First-principles data

According to r2SCAN+U, FeMgSiO₄ olivine has a computed band-gap energy of 3.0 eV.

At the r2SCAN+rVV10 level, Cu₃BaSe₃ (No. 223) shows a computed band-gap energy of 0.0 eV.

According to HSE, Zr₂HfN₄ (No. 63) has a computed band-gap energy of 0.7 eV.

According to r2SCAN+U, Mn₁₅HgO₄F₂₄ (No. 8) has a computed band-gap energy of 2.1 eV.

At the G0W0 with spin-orbit coupling level, AlCdSbTe (No. 160) shows a computed band-gap energy of 1.7 eV.

According to HSE, melilite-type Be₂Y₂SiO₇ has a computed band-gap energy of 7.0 eV.

According to HSE, Bi₃Ba₅O (No. 140) has a computed band-gap energy of 0.4 eV.

According to DD-r2SCANH with spin-orbit coupling, AlRbO₂ (No. 227) has a computed band-gap energy of 7.4 eV.

According to HSE, ScY₃O₆ (No. 206) has a computed band-gap energy of 5.4 eV.

At the r2SCAN+rVV10 level, Zn₂CdSe₂S (No. 36) shows a computed band-gap energy of 1.8 eV.

According to HSE, GaLi₅Ge₂O₈ (No. 4) has a computed band-gap energy of 4.4 eV.

At the HSE level, Cs₂Te₃ (No. 36) shows a computed band-gap energy of 1.3 eV.

At the r²SCAN level, Sr4As2O (I4/mmm) shows a computed band-gap energy of 1.6 eV.

At the HSE level, HgTl₄I₆ (No. 128) shows a computed band-gap energy of 1.8 eV.

At the r2SCAN+rVV10 level, ZrGe₂O₆ (No. 60) shows a computed band-gap energy of 3.8 eV.

According to r2SCAN+rVV10, delafossite InAgO₂ (No. 166) has a computed band-gap energy of 0.7 eV. In experiments on it, the band gap is 1.9 eV (α, delafossite).

At the HSE level, CuLaOTe (No. 129) shows a computed band-gap energy of 2.2 eV. Measurements on it find a band gap of 2.29 eV (powder, 293 K, diffuse reflectance).

According to HSE, La8Sc7MoO24 (P-1) has a computed band-gap energy of 3.1 eV.

At the HSE level, NaCaBN2 (Pnma) shows a computed band-gap energy of 3.0 eV.

According to HSE, NaAlTe2 (I-42d) has a computed band-gap energy of 3.1 eV.

According to HSE, Be₇RuGe₈As₁₆ (No. 1) has a computed band-gap energy of 0.5 eV.

At the HSE level, α-PbO2 (Pbcn) shows a computed band-gap energy of 0.3 eV. As measured, PbO2 (β, P42/mnm) has an optical gap of 1.7 eV.

At the r²SCAN level, CaAs₂O₆ (No. 162) shows a computed band-gap energy of 4.4 eV.

At the HSE level, Cd₂BaO₃ (No. 59) shows a computed band-gap energy of 1.8 eV.